First-principles data

Calculations on a (010)-oriented GaAl2P3 surface (space group Imm2) (5.8 Å slab) with WC yield a CBM depth below vacuum of 5.06 eV.
With TPSS, we obtain for a (110)-oriented tetragonal SiS2 surface (11.4 Å slab) a CBM depth below vacuum of 4.24 eV.
Calculations on a (10-10)-oriented ordered PbS0.75Se0.25 surface (space group R-3m) (6.2 Å slab) with DFT-PBE yield a CBM depth below vacuum of 4.29 eV.
Calculations on a (100)-oriented GeSiN2O surface (space group P21) (9.7 Å slab) with DFT-PBE yield a CBM depth below vacuum of 3.96 eV.
Calculations on the (11-20) surface of MgCdSe2 (space group P3m1) (6.5 Å film) with PBE+D3 yield a CBM depth below vacuum of 3.80 eV.
With DFT-PBEsol, we obtain for the (100) surface of TiWO5 (space group Pmn21) (3.8 Å film) a CBM depth below vacuum of 4.25 eV.
When BiSI (Pnma) is measured, the electron affinity is 4.3 eV (film, nanostructure, UPS ionisation energy minus optical gap). Calculations on a (010)-oriented surface of demicheleite-(I) (BiSI) (space group Pnma) (4.2 Å slab) with DFT (r2SCAN) yield a CBM depth below vacuum of 4.03 eV.
With DFT-PBEsol, we obtain for a (001)-oriented ordered Ge0.4Si0.6 surface (space group C2/m) (d_slab = 10.6 Å, hydrogen termination) a CBM depth below vacuum of 3.70 eV.
With hybrid DFT (HSE06), we obtain for the point defect Zn_In in a sheet of ordered In0.25Ga0.75Se (1 out of 4) (remark: doubtful) a CBM depth below vacuum of 5.22 eV.
Calculations on a (110)-oriented PbSnTe2 surface (space group P4/mmm) (9.6 Å slab) with SCAN yield a CBM depth below vacuum of 3.84 eV.
Calculations on a (11-20)-oriented CuGaSSe surface (space group P3m1) (7.9 Å slab) with DFT-PBE yield a CBM depth below vacuum of 4.49 eV.
With DFT-PBE, we obtain for a (010)-oriented monoclinic Cu2GeS3 surface (11.3 Å slab) a CBM depth below vacuum of 4.67 eV.
With WC, we obtain for a nanosheet of WSe2 a CBM depth below vacuum of 3.54 eV.
With DFT-PBE, we obtain for a nanosheet of BAs a CBM depth below vacuum of 4.23 eV.
With DFT (LDA), we obtain for a nanosheet of WSSe (space group R3m) (2 ML) (remark: doubtful) a CBM depth below vacuum of 4.81 eV.
With r²SCAN+rVV10+SOC, we obtain for a nanosheet of SnPtS2Se2 (space group C2/m) (layer number N = 1) a CBM depth below vacuum of 4.78 eV.
With hybrid DFT (HSE06), we obtain for a (11-20)-oriented ordered Hg0.8Zn0.2Te surface (space group R3m) (6.8 Å slab) a CBM depth below vacuum of 3.90 eV.
Calculations on the point defect Sb_S (3-fold site) in a sheet of Bi2S3 (1 out of 18) with DFT-PBEsol (remark: doubtful) yield a CBM depth below vacuum of 5.16 eV.
Calculations on a (11-20)-oriented wurtzite BeTe surface (space group P63mc) (4.0 Å slab) with DFT-PBEsol yield a CBM depth below vacuum of 3.11 eV.
With PBE+D3(BJ), we obtain for a nanosheet of Hf2ZrS6 (space group P-31m) (layer number N = 1) a CBM depth below vacuum of 5.19 eV.
Calculations on the point defect V_S^{×} (site 3 of 3) in a sheet of ordered WSe0.25S1.75 (36-site supercell) with HSE06@PBE (remark: doubtful) yield a CBM depth below vacuum of 4.01 eV.
Calculations on a film, in (110) orientation, of GaP (thickness ≈ 10 Å) with rev-vdW-DF2 yield a CBM depth below vacuum of 4.55 eV.
Experimentally, HfO2 (phase not stated) has an electron affinity of 2.7 eV. With RPBE, we obtain for a (100)-oriented t-HfO2 surface (8.9 Å slab) a CBM depth below vacuum of 1.66 eV.
With DFT-PBE, we obtain for a (100)-oriented Mg2Ti3O8 surface (space group C2/m) (9.7 Å slab) a CBM depth below vacuum of 3.02 eV.